Calculated properties

Within DFT-PBEsol, Au on 3-plane BeTe on GaAs(110) is found to have a log10 of the density of states at midgap of 13.55 per eV and cm² and a work per unit area to separate the interface into two free surfaces of 1.42 J m-2. Within DFT-r2SCAN, hexagonal InPtLa (P-62m) is found to have a cell volume per atom of 24 Å3/atom. rhombohedral GaMg₂SbO₆ (R3) was studied in r²SCAN+rVV10, where its magnetization M equals 0.0 μ_B/atom. Within DFT-r2SCAN, TcMn3Sb2 (P-4m2) is found to have a density of 7.75 g/cm³, a cohesion energy of 3.67 eV per atom and a DOS at the Fermi level of 0.597 per eV per atom. The (310) surface of Sc3PbB (Pm-3m) was studied in r²SCAN+rVV10, where its surface energy equals 1.8 J m-2. Cl/H-terminated Ge(111) (Cl:H = 2:1, ε = +0.5%) was studied in VASP (PBE) (remark: counted from the hydrogen-terminated face), where its change in surface stress (Δf) equals -0.359 N/m. the H₃CO–Si(O)–Si–H surface dimer was studied in VASP (PBE, initial state), where its right-atom Si 2p core level shift equals -0.13 eV. tetragonal ZrPSe (P4/nmm) was studied in DFT-r2SCAN, where its E_form equals -1.3 eV per atom. LiSi11BO24 (P1) was studied in DFT-PBEsol, where its E_form equals -2.8 eV per atom. rhombohedral neptunium(VI) oxide (NpO₃) (R-3c) was studied in DFT-r2SCAN, where its cell volume per atom equals 17 Å3/atom. rhombohedral Ba₃SbI₃ (R3c) was studied in r²SCAN+rVV10, where its density equals 5.17 g/cm³, its decomposition energy ΔEd (compound minus competing phases) equals 11 meV atom⁻¹ and its cohesion energy equals 3.82 eV per atom. orthorhombic RhCaGe (Pnma) was studied in DFT-r2SCAN, where its E_form equals -0.8 eV per atom. tetragonal Sm₈Sr₂S₉F₁₀ (I-4m2) was studied in DFT-r2SCAN, where its E_form equals -3.3 eV per atom. Within DFT-r2SCAN, hexagonal BeIr₂B₂ (P6₃/mmc) is found to have a cell volume per atom of 10 Å3/atom. monoclinic LiAsSe₂ (Cc) was studied in DFT-HSE06, where its calculated minimum direct band gap equals 1.23 eV. Experiment gives it a band gap of 1.11 eV (powder). Within r²SCAN+rVV10, orthorhombic OsLa₂Ge₂ (Cmcm) is found to have a density of 8.55 g/cm³, a decomposition energy ΔEd (compound minus competing phases) of 94 meV atom⁻¹, a cohesion energy of 5.71 eV per atom and a DOS at the Fermi level of 0.72 per eV per atom. monoclinic calcium pyrovanadate (Ca₂V₂O₇) (C2/m) was studied in DFT-r2SCAN, where its E_form equals -3.0 eV per atom. Experiment gives Ca2V2O7 (P-1) a formation enthalpy of -3083 kJ/mol, or -2.905 eV/atom (298 K, Kubaschewski's thermochemical tables). Within DFT-r2SCAN, cubic lutetium oxide fluoride (LuOF) (F-43m) is found to have an E_form of -4.1 eV per atom. the CrB-type GaLu(111) surface was studied in DFT-PBE, where its work function Φ equals 3.9 eV. rhombohedral RbTaB₂O₆ (R-3) was studied in r²SCAN, with faces that PET-OMat relaxed and DFT didn't, where its energy of formation for a particle size of 5 nm, from surface slabs optimised solely by an ML potential equals -2.702 eV per atom. cubic Ir₄Ba₃Sb₄ (I-43m) was studied in DFT-PBEsol, where its density equals 10.09 g/cm³ and its DOS at the Fermi level equals 1.17 per eV per atom. Within DFT-r2SCAN, monoclinic Zr₂Cs₂O₅ (C2/m) is found to have an E_form of -3.0 eV per atom. orthorhombic Lu₂BaO₄ (Pnma) was studied in DFT-r2SCAN, where its calculated E_gap equals 3.5 eV. tetragonal Hf₂Th₂GeSb (I4mm) was studied in DFT-r2SCAN, where its E_form equals -0.6 eV per atom.